crystal & space group & method & remark & result & measured \\
\hline
KNa2P & Fm-3m & GGA-PBEsol & - & ρ 2.098 g/cm3; mean nearest-neighbour (NN) spacing 3.102 angstrom; lattice constant a 7.163 angstrom; P-site bond length averaged over the 8 nearest neighbours 3.102 angstrom & - \\
LaRhAs & I41md & r²SCAN & - & lattice constant a 4.207 angstrom; c 14.94 angstrom; ρ 7.955 g/cm3; mean nearest-neighbour (NN) spacing 2.707 angstrom; minimum distance from Rh to its nearest neighbors 2.455 angstrom; distance from Rh to its farthest first-shell neighbor 2.470 angstrom & a = 4.187, c = 14.95 Å (diffraction) \\
PdAu₂AgIn & No. 156 & PET-OMat-S (machine-learned potential) & without LO-TO splitting & highest-frequency Γ mode without LO–TO splitting 154 cm-1 & - \\
In₅Ga₂AsSb₆ & No. 160 & PET-OMAD-S (machine-learned potential) & - & ΔEf -0.09 eV atom⁻¹ & - \\